Simulation summary

compound; space group; case; experimental value; functional; remark; calculated minimum direct energy gap [eV]
cinnabar (HgS); P3221; -2% biaxial strain in the (0001) plane; unstrained HgS (P3221): band gap = 2.0 eV; PBE+D3(BJ); -; 1.134
MoSeTe; -; atomically thin sheet; -; HSEsol; -; 1.751
CdBe3Te4; Cm; -; -; PBE0@PBE; -; 3.269
NaLiAs₂Se₄; Cm; uniaxially strained by +2% along [010], zero transverse strain; -; LDA; -; 0.566
Ba₃In₂O₅F₂; I4/mmm; -; -; HSE06+D3(BJ)-ATM; -; 4.427
NbS₂Cl₂; -; atomically thin sheet; -; rSCAN; -; 1.941
MgCdGe₂O₆; R3; -; -; HSE06@PBE; -; 3.970
CsLi₂Sb; Fm-3m; -; -; HSEsol; -; 1.748
cubic BaTiO3; Pm-3m; at 3 GPa; BaTiO3 (Pm-3m) at ambient pressure: band gap = 3.41 eV (thermal gap from high-temperature equilibrium conductivity (above 600 C), conductivity minimum vs PO2); GW (G₀W₀@PBE); -; 3.172
ordered In₀.₇₅Al₀.₂₅Sb; Pmm2; -; -; PBE0@PBE; -; 1.318
ordered AlSb₀.₂₅As₀.₇₅; P-43m; +1.5% equibiaxial strain in (001); -; PBE0; -; 1.996
PZT 50/50; Amm2; -; -; MS2; -; 2.868
La₂ScAlO₆; P-6m2; -; -; HSE06; -; 5.071
ordered Sc₀.₅In₀.₅N; P3m1; -3% biaxial strain parallel to (0001), zero out-of-plane strain; -; HSEsol; -; 2.678
Sc₃Y₃AlN₇; Cm; -; -; HSE06; -; 1.980
SnSi₁₁; P3m1; -; -; GFN1-xTB (tight binding); doubtful: the gap is so narrow that the bands may be crossed or inverted; 0.454
ordered Sn₀.₇₅Si₀.₂₅O₂; R-3; +1% biaxial strain parallel to (0001), zero out-of-plane strain; -; GGA-PBE; -; 1.238
ordered In₀.₅Al₁.₅O₃; R3; -; -; HSE06@PBE; -; 5.504
hafnium diselenide; -; atomically thin sheet; -; PW91; -; 1.478
GeSe; -; sheet; -; HSE06; -; 1.287
stishovite (silicon dioxide); P4₂/mnm; ε_[100] = -1.5%, uniaxial; unstrained SiO2 (P42/mnm): optical gap = 8.75 eV (single crystal, 290 K, optical absorption threshold); HSE06@PBE; -; 7.615
NaTa3O8; Pmmn; -; -; HSE06@PBE; -; 5.072
ordered Ga₀.₅Al₁.₅O₃; Cm; ε_[001] = +1.6%, uniaxial; Ga0.5Al1.5O3 (alloy, R-3c): band gap = 7.88 eV (film, XPS energy-loss onset); HSE06@PBE; -; 5.934
Mg₄Zn₄S₅Se₃; R3m; -; -; GGA-PBEsol; -; 1.752